First-principles data

At the rev-vdW-DF2 level, rock-salt KCl in Fm-3m shows an average volume per atom of 31 A^3/atom. Experimentally, KCl (Fm-3m) has a volume of 31.08 Å³/atom (298 K, diffraction). According to r2SCANh, α-elemental tin in Fd-3m, No. 227 has a c33 of 71.6 GPa, a c44 of 35.1 GPa and a c66 of 35.1 GPa. Experimentally, it has a C44 of 36.2 GPa (inelastic neutron scattering).